HfTa [R-3m], (11-20) surface, 6.1 Å film; DFT-r2SCAN (remark: doubtful: it includes the strain energy of another functional's geometry); surface energy 2.03 J/m2
CuAlI$_{4}$ [C2/m]; PBE+D3(BJ); mean electron mass 0.59 m_e
B2 ScAl [Pm-3m]; SevenNet-l3i5 (machine-learned potential); volume 19.3 Å³/atom
SnSSe [P6$_{3}$mc], 2D slab, 4L; DFT (LDA) (remark: doubtful); electron affinity 6.50 eV
Co$_{3}$NiAg$_{4}$Cu$_{8}$ [P3m1]; EAM (force field); elastic Debye temperature 266.9 K
FeNbSe4 [Cm], sheet, 2 layers; MACE-MPA-0 (machine-learned potential) (remark: doubtful: it includes the strain energy of another functional's geometry); cleavage energy -0.05 J/m2
Na$_{2}$Te (disodium telluride) [Pnma]; PBE0; computed widest gap near the Fermi level 3.002 eV; computed gap between filled and empty levels 3.002 eV
NbW$_{4}$(010) slab [Fmmm], slab thickness = 6.7 Å; DFT-PBE (remark: doubtful: it includes the strain energy of another functional's geometry); surface energy 3.30 J/m2
PtZnGa$_{2}$Al$_{2}$ [R3m]; SevenNet-l3i5 (machine-learned potential); volume 18.1 Å³/atom
L12 AlFe3 [Pm-3m], (111) surface, 8.3 Å film; r2SCAN+rVV10 (remark: doubtful: it includes the strain energy of another functional's geometry); surface energy 2.50 J/m2
Au3Mg2 [P-3m1], neutral Mg vacancy, 30-atom cell, Mg-rich; DFT-PBEsol; defect formation energy 1.95 eV
MoTe2 [P21/m]; PBE+D3(BJ); energy of formation -0.26 eV/atom; vs observed: formation enthalpy = -84 kJ/mol, or -0.2902 eV/atom (powder, 298.15 K, quoted from O'Hare and Hope)